crystal  symmetry  case  expt.  method  atomic volume [A^3/atom]
Hf2Zr2TiN5  R-3m  -  -  SevenNet-l3i5 (machine-learned potential)  11.6
orthorhombic ordered Cd0.5Zn0.5S  Ima2  -  -  MACE-MPA-0 (machine-learned potential)  23.1
antiperovskite Sc3InB  -  12 GPa  Sc3InB (Pm-3m) at ambient pressure: volume 18.96 Å³/atom (diffraction)  PBEsol  17.7
Ga4AlAs5  Imm2  +0.75% uniaxial strain along [010]  -  SevenNet-0 (machine-learned potential)  23.8
orthorhombic ordered Sn0.5Ge0.5O2  Cmmm  -  -  PET-MAD-S 1.6 (machine-learned potential)  10.7
orthorhombic ordered Hf0.375Ti0.625Si  Pmm2  -  -  r2SCAN  15.8
monoclinic Ga2AlP3  Cc  -  -  GFN1-xTB (tight binding)  22.1
orthorhombic Pb2ScTaO6  Amm2  -  -  RPBE  14.6
pyrite-type RuS2  Pa-3  at 9 GPa  RuS2 (Pa-3) at ambient pressure: volume 14.72 Å³/atom (diffraction)  PET-OMAD-S+D3(BJ) (machine-learned potential)  13.5
rhombohedral ordered YSc0.5Ga0.5N2  R-3m  -1.5% strain applied along the [1-100] axis  -  PBEsol  12.2
cubic Sb  Fm-3m  -  volume 24.49 Å³/atom (diffraction)  PBE  27.4
zinc-blende CdS  F-43m  at 4 GPa  CdS (F-43m) at ambient pressure: volume 24.81 Å³/atom (diffraction)  PBEsol  23.4
orthorhombic Ni3Ag3Al2  Pmm2  -1% equibiaxial strain in (001)  -  PBE  14.1
trigonal ordered Hf0.5Ti0.5N  P3m1  -  -  MACE-MPA-0 (machine-learned potential)  10.7
wurtzite BP  P63mc  -  BP (F-43m): volume 11.77 Å³/atom (diffraction)  PET-OMAD-S (machine-learned potential)  11.6
cubic K2SnCl6  Fm-3m  +2.25% biaxial strain in the (001) plane  unstrained K2SnCl6 (Fm-3m): volume 27.45 Å³/atom (diffraction)  PBE  30.4
hexagonal Na2MgSn  P63/mmc  -1% strain applied along the [0001] axis  unstrained Na2MgSn (P63/mmc): volume 27.85 Å³/atom (293 K, diffraction)  MACE-MPA-0+D3(BJ) (machine-learned potential)  25.8
trigonal ZrTi2N3  P-3m1  2.5 GPa  -  LDA  9.8
trigonal AlLuO3  P3m1  -  -  MACE-MPA-0 (machine-learned potential)  12.4
orthorhombic LaSbN2Br2  Pmm2  -  -  PBE+D3(BJ)  23.8
schafarzikite-type CoSb2O4  -  -  -  PBE+U  16.0
HfWSi  F-43m  -  -  PBEsol  19.1
monoclinic Ti6CN5  C2/m  +1.5% equibiaxial strain in (100)  -  GFN1-xTB (tight binding)  9.5
orthorhombic ordered SrZr0.25Ti0.75O3  Pmmm  +0.5% equibiaxial strain in (010)  -  r2SCAN  12.7